DFT results

Mn₃NiZnIn (P3m1) was studied in r2SCAN, where its volume equals 15.1 Å³/atom. Within r2SCAN, La₂CdSe₄ (I-42d) is found to have an energy of formation of -1.81 eV/atom. SbSBrCl6 (P-1) was studied in r²SCAN+D4, where its computed least direct gap equals 1.99 eV. LiCaPtSb (F-43m) was studied in PBE, where its volume equals 20.9 Å³/atom. Mn₃Ti₃O₈ (Imm2) was studied in r²SCAN+U, where its net moment equals 0.00 μB/atom. Within r²SCAN+rVV10, Cs2HgPdF6 (I4/mmm) is found to have a computed band gap of 1.25 eV. Tl₃TaSe₄ (I-43m) was studied in r²SCAN+rVV10, where its net moment equals 0.00 μB/atom. In the lab, Pt3Ag (Pm-3m) shows a volume of 14.83 Å³/atom (diffraction). Pt₃Ag (I4/mmm) was studied in r2SCAN, where its volume equals 15.7 Å³/atom. marcasite-type OsAs₂ was studied in HSE06, where its computed least direct gap equals 1.59 eV. In the lab, ZrCl3 (phase not stated) shows a formation enthalpy of -178.6 kcal/mol, or -1.936 eV/atom (298 K). Within r²SCAN+rVV10, ZrCl₃ (Pmmn) is found to have an energy of formation of -2.11 eV/atom. Ba₂TiReO₆ (Fm-3m) (transition: Néel) was studied in r²SCAN fit to orders, where its mean-field Néel temperature by the fit to orders equals 380 K, its Curie-Weiss temperature by the fit to orders equals -1098 K and its magnon bandwidth by the fit to orders equals 99 meV. Experimentally, YRe2 (C14, P63/mmc) has a band gap of 0 eV (a metal, no gap). Within r2SCAN, YRe2 (Fd-3m) is found to have a computed band gap of 0.00 eV.